Computed values

HISS predicts that the (010) Sc6NiZn5 surface (Cmmm, orthorhombic) (d_slab = 20.8 Å) (remark: doubtful: it includes the strain energy of another functional's geometry) has a surface energy of 1.52 J m-2.
optPBE-vdW gives the (110) Li2ZnSi surface (F-43m, cubic) (d_slab = 4.2 Å) (remark: doubtful: it includes the strain energy of another functional's geometry) a surface energy of 0.73 J m-2.
r2SCAN meta-GGA gives the (010) BaSr2Ga2Si2 surface (Immm, orthorhombic) (d_slab = 12.1 Å) a surface energy of 0.96 J m-2.
DFT (PBEsol) gives Ti2TaSi6 (C222) a Debye temperature from elastic wave velocities of 667.5 K.
r2SCAN meta-GGA predicts that zinc replacing aluminum (Zn_Al) in Ag2CuAl (P4mm, tetragonal) (on 1 of 8 sublattice sites) has a substitution energy of 0.21 eV.
GAM gives gold replacing iridium (Au_Ir) in Ti2IrSi2 (P4/mbm, tetragonal) (on 1 of 8 sublattice sites) (remark: doubtful: it includes the strain energy of another functional's geometry) a substitution energy of 1.97 eV.
SevenNet-l3i5 (machine-learned potential) gives CuHfP2 (P4/nmm, tetragonal) an incompressibility of 162 GPa.
DFT (PBEsol) gives a neutral oxygen monovacancy (V_O) (2-fold site) in potassium bismuthate (Pn-3, cubic) (pure-element reservoirs, 60-atom supercell) a formation energy E_f of 1.65 eV.
HSE06 hybrid DFT predicts that the (11-20) Pd3Ge4 surface (R-3m, rhombohedral) (d_slab = 7.9 Å) has a calculated bandgap energy of 0.00 eV.
DFT (PBEsol) predicts that Ga substituting for Al (13-fold site) in Ti6Pt7Al16 (Fm-3m) (1 in 16) has a DOS near EF (about ±0.4 eV) of 0.338 states/eV per atom.
r2SCAN meta-GGA gives phosphorus replacing oxygen (P_O) (2-fold site) in hexagonal potassium lithium sulphate (on 1 of 24 sublattice sites) a total magnetic moment per cell of 1 μ_B and a maximum site-projected spin moment of 0.364 μ_B.
MACE-MPA-0 (machine-learned potential) gives NiPd3Ge4 (Cc, monoclinic) a GH of 40.01 GPa, a Hill-averaged Young's modulus of 107.6 GPa, a largest normal-mode wavenumber at the simulation cell's Brillouin-zone center of 226.0 cm-1, an enthalpy of mixing ΔH_mix from the Pnma end members NiGe and PdGe of 22.03 meV per atom, a ν (Hill average) of 0.345 and a vL (polycrystal) of 4.391 km/s.
r²SCAN+D3(BJ) predicts that uranyl metaborate (C2/c, monoclinic) has a lattice parameter a of 12.54 Å, a lattice parameter b of 4.177 Å, a c of 10.29 Å, a volumetric mass density of 5.196 g/cm^3, an average distance from each atom to its closest neighbor of 1.487 Å and a conventional unit cell angle β of 122.5 deg. In the lab, it shows a = 12.504, b = 4.183, c = 10.453 Å (diffraction structure determination, on the paper's own axes) and a density of 5.1 g/cm³ (calculated from X-ray cell, X-ray diffraction).
r2SCAN meta-GGA predicts that a (010) film of CaMg5Sn6 (about 14 Å thick ({110} on the underlying tetragonal axes)) (remark: doubtful) has a DOS near EF (about ±0.2 eV) of 0.412 states/eV per atom.
r2SCAN meta-GGA predicts that arsenic replacing phosphorus (As_P) in CaIrNiP2 (I-4m2, tetragonal) (on 1 of 10 sublattice sites) has a lattice parameter a of 4.014 Å, a c of 9.598 Å, an average distance from the dopant site to its 5 nearest neighbors of 2.493 Å and a volume change per atom of 2.369 %.
vdW-DF2 predicts that tellurium replacing bromine (Te_Br) in Ba2AuO2Br (R-3m, rhombohedral) (on 1 of 4 sublattice sites) has a substitution energy of 3.14 eV.
DFT (PBEsol) gives a (110) film of CuGaTe2 (about 8 Å thick, with S for the outermost Te) an E_vac − E_CBM of 4.06 eV.
r²SCAN+D3(BJ) predicts that sulfur replacing iodine (S_I) in calcium diiodide (R-3m, rhombohedral) (on 1 of 24 sublattice sites) has a total magnetic moment per cell of 1 μ_B.
r2SCAN meta-GGA gives CaScGa (P4/nmm, tetragonal) (remark: doubtful: the average over energy may be far from the value at the Fermi level itself, and can even change the other way) a DOS near EF (about ±0.4 eV) of 0.542 states/eV per atom.
DFT (PBEsol) gives PdTl2 (I4/mcm) a formation enthalpy of -0.16 eV per atom.
DFT (PBEsol) predicts that tungsten replacing vanadium (W_V) in a sheet of PdV2Te6 (on 1 of 6 sublattice sites) has a substitution energy of 0.68 eV.
DFT (PBEsol) gives the (100) InAlPAs surface (Pmn21, orthorhombic) (d_slab = 8.2 Å) an E_vac − E_CBM of 4.11 eV.
HSE06 hybrid DFT gives a neutral Li interstitial in Ge2Si (P-3m1) (24-atom cell, Ge-rich) (remark: doubtful: it includes the strain energy of another functional's geometry) a formation energy E_f of 0.58 eV.
GAM predicts that a sheet of CoTeI (Pmmn) (2 layers) has an E_vac − EF of 5.05 eV.
r2SCAN meta-GGA predicts that Hf2Nb2Ti3C7 (R-3m) has a formation enthalpy of -0.96 eV per atom.
CHGNet 0.3.0 (machine-learned potential) predicts that the (311) face-centered cubic palladium surface (d_slab = 10.5 Å) has a surface energy of 1.19 J m-2. As measured, Pd (fcc, Fm-3m) has a mean surface energy of 2.1 J/m².
HSE06 hybrid DFT predicts that rhodium replacing titanium (Rh_Ti) in MoSi2-type Ti2Pd (I4/mmm, tetragonal) (on 1 of 18 sublattice sites) has a substitution energy of -0.26 eV.
r2SCAN meta-GGA predicts that CuSbSnS4 (Imma) has a lattice parameter a of 7.512 Å, a lattice parameter b of 7.675 Å and a c of 10.60 Å.
optPBE-vdW predicts that Zn2SiGeP3Sb (P1) has a CBM effective mass of 0.18 m0.
r²SCAN+D3(BJ) predicts that a neutral S vacancy (site 1 of 3) in Ti2Pt2S3Se5 (Pm) (24-atom cell, from the pure elements) has a formation energy E_f of 3.31 eV.
r2SCAN meta-GGA predicts that the (100) Ba2SrS3 surface (Immm, orthorhombic) (d_slab = 11.0 Å) has a calculated bandgap energy of 2.14 eV.
r2SCAN meta-GGA predicts that a neutral aluminum-on-silver antisite (Al_Ag) (site 1 of 2) in AgAl (P21/m, monoclinic) (32 atoms per supercell) has a DOS near EF (about ±0.4 eV) of 0.231 states/eV per atom.